Simulation summary

## orthorhombic lead(II) oxide
r2SCAN+rVV10 results
E<sub>f</sub>: -1.27 eV atom⁻¹
experiment: formation enthalpy = -218 kJ/mol (298 K, yellow form)

## KCu2VS4 (Ama2)
r2SCAN+D3 results
E<sub>f</sub>: -0.94 eV atom⁻¹

## Mg4ReN5 (I-4)
r²SCAN results
E<sub>f</sub>: -0.81 eV atom⁻¹

## PbCuF<sub>6</sub> (P-1, #2)
GGA-PBE results
E<sub>f</sub>: -1.74 eV atom⁻¹

## NaSrRu8O16 (P4/m)
r²SCAN results
E<sub>f</sub>: -1.32 eV atom⁻¹

## Th2RuHgPb2 (P63mc)
r²SCAN results
E<sub>f</sub>: -0.36 eV atom⁻¹

## C4Cl6 (C2)
r2SCAN+rVV10 results
E<sub>f</sub>: -0.07 eV atom⁻¹

## CsAu<sub>2</sub>Hg<sub>2</sub> (I4/mmm, #139)
r2SCAN+rVV10 results
E<sub>f</sub>: -0.21 eV atom⁻¹

## TiGa2 (Cmcm)
r²SCAN results
E<sub>f</sub>: -0.39 eV atom⁻¹

## Sr<sub>2</sub>Pb(PO<sub>4</sub>)<sub>2</sub> (R3m, #160)
r2SCAN+rVV10 results
E<sub>f</sub>: -2.85 eV atom⁻¹

## KNa5O3 (P3m1)
r2SCAN+rVV10 results
E<sub>f</sub>: -1.32 eV atom⁻¹

## L12 ScPt<sub>3</sub>
r²SCAN results
E<sub>f</sub>: -1.12 eV atom⁻¹
experiment: formation enthalpy = -380 kJ/mol, or -0.98 eV/atom

## CuV<sub>2</sub>O<sub>4</sub> (Fd-3m, #227)
GGA-PBE results
E<sub>f</sub>: -1.86 eV atom⁻¹

## La<sub>2</sub>Y<sub>4</sub>O<sub>9</sub> (C2/m, #12)
r²SCAN results
E<sub>f</sub>: -3.76 eV atom⁻¹

## LiDyS<sub>2</sub> (R-3m, #166)
r2SCAN+rVV10 results
E<sub>f</sub>: -2.11 eV atom⁻¹

## sulvanite-type copper tantalum selenide (P-43m, #215)
r2SCANh results
E<sub>f</sub>: -0.66 eV atom⁻¹

## BaZrB<sub>2</sub>S<sub>6</sub> (R-3, #148)
r2SCAN+rVV10 results
E<sub>f</sub>: -1.22 eV atom⁻¹

## Sr4Fe2O7 (C2/m)
r2SCAN+U results
E<sub>f</sub>: -2.60 eV atom⁻¹

## Pd<sub>4</sub>Pt<sub>3</sub>Cu<sub>4</sub> (C2/m, #12)
r²SCAN results
E<sub>f</sub>: -0.12 eV atom⁻¹

## Ba<sub>2</sub>PbTiO<sub>6</sub> (Amm2, #38)
HSE06 results
E<sub>f</sub>: -2.44 eV atom⁻¹

## U<sub>3</sub>IrSb<sub>4</sub> (I-42d, #122)
GGA-PBE results
E<sub>f</sub>: -0.31 eV atom⁻¹

## Ti2Co2Si (Immm)
r²SCAN results
E<sub>f</sub>: -0.46 eV atom⁻¹

## LiMn<sub>2</sub>(PO<sub>4</sub>)<sub>2</sub> (C2, #5)
r2SCAN+U results
E<sub>f</sub>: -2.35 eV atom⁻¹

## yttrium(III) selenide (C2/m, #12)
HSE06 results
E<sub>f</sub>: -2.15 eV atom⁻¹

## CoTeCl<sub>5</sub>F (P1, #1)
r2SCAN+U results
E<sub>f</sub>: -1.02 eV atom⁻¹

## NaBiCd<sub>2</sub>Se<sub>4</sub> (P-3m1, #164)
r²SCAN results
E<sub>f</sub>: -0.77 eV atom⁻¹

## Ti2HgC (P63/mmc)
r²SCAN results
E<sub>f</sub>: -0.68 eV atom⁻¹

## B<sub>3</sub>O<sub>3</sub>F<sub>3</sub> (R3, #146)
r2SCAN+D4 results
E<sub>f</sub>: -2.73 eV atom⁻¹
experiment: B3O3F3 (phase not stated): formation enthalpy = -2.826 eV/atom (298.15 K, solution calorimetry)

## hafnium oxysulfide (P4/nmm, #129)
GGA-PBE results
E<sub>f</sub>: -2.46 eV atom⁻¹

## Y<sub>6</sub>NiZnSn (Immm, #71)
r²SCAN results
E<sub>f</sub>: -0.40 eV atom⁻¹

## magnesium tin nitride (R-3m, #166)
GGA-PBE results
E<sub>f</sub>: -0.23 eV atom⁻¹

## SrGd<sub>2</sub>Se<sub>4</sub> (Fd-3m, #227)
r²SCAN results
E<sub>f</sub>: -2.15 eV atom⁻¹